DFT results

Formula, Space group, System, measured, Theory, Remark, Result
VWCN, P3m1, -, -, DFT-r2SCAN, -, D(E) averaged from about 0.2 eV below to about 0.2 eV above E_F 0.182 states/eV per atom; mean Fermi speed 2.804 10⁵ m/s; unscreened plasma energy averaged over polarisation directions 1.935 eV; in-plane Drude plasma frequency 1.986 eV; Drude plasma frequency for light polarized along c 1.829 eV; ρ_0λ averaged over transport directions 40.67 10⁻¹⁶ Ω m²
β1-Cu3Al, Fm-3m, -1% biaxial strain in the (111) plane, -, DFT-HSE06, -, D(E) averaged from about 0.2 eV below to about 0.2 eV above E_F 0.220 states/eV per atom; mean Fermi speed 14.32 10⁵ m/s; E_strain 1.948 meV atom⁻¹; mean in-plane normal stress in the tension-positive convention -2.826 GPa
ZrS, "P-62m, No. 189", -, -, DFT-PBEsol, without LO-TO splitting, highest optical phonon frequency at Γ 379 cm^-1
Sc2HfTaO, P4/mmm, -, -, DFT-PBEsol, -, C33 217.9 GPa; C44 96.35 GPa; Hill-averaged Poisson ratio 0.264; longitudinal wave velocity of the polycrystalline aggregate 5.074 km s⁻¹; aggregate shear-wave velocity V_S 2.872 km s⁻¹; Debye temperature from elastic wave velocities 371.9 K
MnCo5Pt2, "I4/mmm, No. 139", -, -, optB86b-vdW, doubtful, mixing energy relative to Co3Pt and Mn3Pt in the Pm-3m structure -2.131 meV atom⁻¹
InAlPSb, R3m, "+2.4% uniaxial strain along [1-100], other dimensions held", -, MACE-MPA-0 (machine-learned potential), without LO-TO splitting, highest optical phonon frequency at Γ 394 cm^-1
NiB, Pnma, -, -, PET-OMAD-S (machine-learned potential), -, Debye temperature from elastic wave velocities 651.3 K
BTeF, "P3m1, No. 156", -, -, SOGGA, doubtful, harmonic mean of the directional hole effective masses 0.261 m0
Ti2ZnGa3, "R-3m, No. 166", -, -, DFT-PBEsol, without LO-TO splitting, highest optical phonon frequency at Γ 356 cm^-1
SrV2PdSe8, "P-3, No. 147", -, -, DFT-r2SCAN, doubtful, "relative permittivity ε_r (electronic contribution, averaged over directions) 18.08; direction-averaged n(0) 4.252"
SiSe2F5, C2/m, -, -, r2SCAN+D3(BJ), -, formation energy from the elements -2.3 eV per atom
Hf3TaAl2C2, P3m1, -, -, DFT-PBEsol, -, D(E) averaged from about 0.2 eV below to about 0.2 eV above E_F 0.332 states/eV per atom; Voigt–Reuss–Hill shear modulus 116.7 GPa; VRH Young's modulus 281.2 GPa; C11 317.8 GPa; C12 73.89 GPa; C13 92.96 GPa
Mg2ZnCdTe4, "Pm, No. 6", -2.4% isotropic strain within the (001) plane, -, AM05, -, V/N 33 Å^3/atom
TiHf3S5Se3, "P3m1, No. 156", -, -, M11, -, theoretical minimum vertical band gap 5.210 eV
Ba2CuPdSn6, "Amm2, No. 38", -, -, SOGGA11, -, V/N 28 Å^3/atom
HfMo2O8, P-3m1, -, -, HSE06+D3, -, theoretical bandgap energy 4.9 eV
Cd2HgMg2S5, "R3m, No. 160", -, -, MACE-MPA-0 (machine-learned potential), -, C44 12.88 GPa; Hill-averaged Poisson ratio 0.365; longitudinal wave velocity of the polycrystalline aggregate 4.139 km s⁻¹; aggregate shear-wave velocity V_S 1.911 km s⁻¹; Debye temperature from elastic wave velocities 218.6 K
SnBi4S7, "P-3m1, No. 164", -1.2% axial strain in the [11-20] direction, -, DFT (LDA), -, V/N 24 Å^3/atom
SnPbGeSi, I212121, -, -, DFT-PBEsol, -, V/N 29 Å^3/atom
CsScSe2, P-3m1, -, -, PET-OMAD-S (machine-learned potential), -, formation energy from the elements -1.6 eV per atom
BaScGeF, "P4/nmm, No. 129", -1% isotropic strain within the (110) plane, -, BEEF-vdW, -, theoretical bandgap energy 0.6 eV
1T-PdSe2, P-3m1, at 15 GPa, -, DFT-HSE06, -, D(E) averaged from about 0.2 eV below to about 0.2 eV above E_F 0.300 states/eV per atom; mean Fermi speed 6.352 10⁵ m/s
Ta8Co3Si, P422, -, -, DFT-PBEsol, -, formation energy from the elements -0.4 eV per atom
cubic perovskite NaTaO3, -, -, "NaTaO3 (Pnma): optical gap = 4.0 eV (at room temperature, from the onset of optical absorption)", DFT-HSE06, -, theoretical minimum vertical band gap 4.560 eV
infinite-layer CaCuO2, -, -, -, vdW-DF2, -, frequency of the highest optical mode at Γ in the computed cell 535.1 cm^-1
Pd5ZnAs, "P4/mmm, No. 123", -, -, AM05, -, V/N 15 Å^3/atom
Cu2NiCo, P4/mmm, -, -, DFT-r2SCAN, -, net spin moment 0.7 Bohr magnetons per atom
ZnZr, "P-3m1, No. 164", -, -, DFT-r2SCAN, -, theoretical density 6.597 g/cm³; average nearest-neighbor distance 2.795 Å; cell parameter a 3.172 Å; unit cell dimension c 9.046 Å; mean distance d_avg of the 12 nearest atoms from the Zn site 2.984 Å
α-cristobalite GeO2, "P41212, No. 92", -1.5% isotropic strain within the (100) plane, "unstrained GeO2 (rutile, P42/mnm): band gap = 4.68 eV", revM06, -, theoretical minimum vertical band gap 7.640 eV
AlGaSe3, Cc, -, -, DFT-r2SCAN, -, formation energy from the elements -0.8 eV per atom
orthorhombic CuTe, -, +1.5% isotropic strain within the (001) plane, -, HSE06+D3(BJ), without LO-TO splitting, highest optical phonon frequency at Γ 209 cm^-1
TiPdCuGa, "F-43m, No. 216", -, -, DFT-HSE06, -, bulk modulus B_0 158 GPa